HSE06 predicts that Sc5SbTe4 (#71) (at the lattice parameters of Sc5AsTe4) has an electronic density of states near the Fermi level (within about 0.2 eV) of 0.492 states/eV per atom.
vdW-DF-cx gives C8H12O4 (P-1) a mean atomic volume of 8.1 Å³ per atom. In experiments on C8H12O4 (P-1), the volume is 8.54 Å³/atom (298 K, diffraction).
PBEsol predicts that W3Co2Cu3 (#189) has an enthalpy of formation of 0.28 eV atom⁻¹.
rev-vdW-DF2 gives Bi2Sb2O3 (#166) an electronic density of states near the Fermi level (within about 0.2 eV) of 0.163 states/eV per atom.
HSE06+D3(BJ) predicts that anorpiment (As2S3) (under 2 GPa) has an average electron effective mass of 0.62 m_0.
r²SCAN predicts that Sr2MgAsPO8 (#160) has a crystallographic density Dx of 4.393 g/cm³, a mean nearest-neighbour (NN) spacing of 1.762 Å, an a of 5.430 Å, a cell parameter along the c axis of 19.25 Å and a mean distance d_avg of the 6 nearest atoms from the Mg site of 2.391 Å.
rev-vdW-DF2 predicts that HfMoVS6 (P312) has a mean atomic volume of 18.5 Å³ per atom.
r²SCAN predicts that Bi2Si3O9 (#176) ([1-100] axis strained uniaxially by -1.2%) has an average electron effective mass of 0.84 m_0.
r²SCAN gives AgGaS2 (#115) an elastic tensor component C33 of 101.7 GPa, an elastic tensor component C44 of 26.53 GPa, a VRH Poisson's ratio of 0.355, a polycrystalline longitudinal elastic wave velocity vl of 4.593 km s⁻¹, a vt (polycrystal) of 2.175 km s⁻¹ and a θD^el of 262.4 K. As measured, AgGaS2 (I-42d) has a Poisson's ratio of 0.37 and a Debye temperature of 255 K (T -> 0 K).
MS1 predicts that ordered InAs0.4P0.4Sb0.2 (#1) (P1 configuration, 44% heteroatomic pairs) (remark: doubtful: it includes the strain energy of another functional's geometry) has a total energy minus that of the P1 configuration in which 67% of pairs are unlike of 1.577 meV/atom.
rVV10 predicts that C14H20CuF12N2O2 (#13) (remark: without LO-TO splitting) has an ω_max(Γ) of 3351 cm-1.
PBEsol predicts that Na5CuO2Te (#123) has a θD^el of 277.9 K.
PBEsol predicts that PdRuF6 (#148) has a magnetic moment of 0.00 μ_B/atom.
HSE12s gives RbCr5S8 (#12) a calculated Eg of 1.80 eV.
PET-OMat-S (machine-learned potential) gives Rb3BiAs6Se12 (#147) an enthalpy of formation of -0.44 eV atom⁻¹.
LDA gives Fe2WCSn (#123) (remark: doubtful) a MAE per atom (> 0 for easy axis) of 0.031 meV/atom, a Ku of 0.409 MJ/m³ and a local orbital moment on the most magnetic species of 0.069 μB.